First-principles data

r2SCAN run on ZrPdSi in #186 finished: heat of formation = -0.9 eV atom⁻¹
r2SCAN run on TaV2 in Cmmm, +1.6% uniaxial strain along [100] finished: calculated energy gap = 0.0 eV [experiment: unstrained TaV2 (C-15, Fd-3m): band gap 0 eV (a metal, no gap)]
PBEsol run on Ni₂Cu in #164, +0.75% equibiaxial strain in (0001) finished: lattice constant a = 2.484 Å, lattice parameter c = 6.044 Å, D_calc = 9.305 g/cm³, average nearest-neighbor distance ⟨dNN⟩ = 2.451 Å, smallest first-neighbour distance of nickel = 2.435 Å, distance from Ni to its farthest first-shell neighbor = 2.492 Å
PET-MAD-S 1.6 (machine-learned potential) run on Ga₅As₂Bi₃ in #119 finished: V/N = 28 Å³ per atom
PBEsol run on Co₃Zn in #44 finished: D_calc = 9.209 g/cm³, average nearest-neighbor distance ⟨dNN⟩ = 2.423 Å, lattice constant a = 2.549 Å, unit-cell parameter b = 8.120 Å, lattice parameter c = 4.219 Å, mean distance d_avg of the 12 nearest atoms from the Co site = 2.491 Å
r²SCAN+D3(BJ) run on 4Hb-tantalum(IV) selenide in #194, -2.4% equibiaxial strain in (10-10) finished: DOS near EF (about ±0.4 eV) = 0.519 states/eV per atom, energy relative to the unstrained structure = 9.463 meV atom⁻¹, average in-plane stress (σxx + σyy)/2 (tensile > 0) = -2.899 GPa
PBEsol run on Ca₂ZnSi in #225 finished: calculated energy gap = 0.0 eV
HSE06 run on Pb₂Hg₂STe₃ in #156, at the lattice parameters of Cd₂Hg₂STe₃ finished: calculated min. direct gap = 0.638 eV
r²SCAN+D3(BJ) run on Ti₂ZrSeTe₅ in #156 finished: heat of formation = -1.0 eV atom⁻¹
GLLB-SC run on Ge₂SeTe in #31, +1.2% equibiaxial strain in (010) finished: harmonic average of the effective mass of holes over crystal directions = 0.321 m₀
PBEsol run on YSc2AlC in P4/mmm finished: bulk elastic modulus = 98 GPa
PBEsol run on Al2PAs in Pmn21 finished: isotropic aggregate VP = 6.607 km s⁻¹, aggregate shear-wave velocity VS = 3.651 km s⁻¹, θD from the mean sound velocity = 434.6 K
PBE0-1/3 run on Na2Mo2O7 in P-1 (remark: without LO-TO splitting) finished: highest phonon wavenumber at q = 0 (without LO–TO splitting) = 1043 cm⁻¹
LDA (VWN) run on CaMn₂Sb₂ in #164, (0001) plane strained biaxially by +3%, remaining dimensions unchanged (remark: not the ground state) finished: magnetic moment = 1.3 μ_B/atom
N12 run on AlZrSc5Sn in Amm2 (remark: doubtful: it includes the strain energy of another functional's geometry) finished: heat of formation = -0.4 eV atom⁻¹
PBEsol run on dilead trioxide in #14 finished: V/N = 15 Å³ per atom [experiment: volume 15.28 Å³/atom (diffraction)]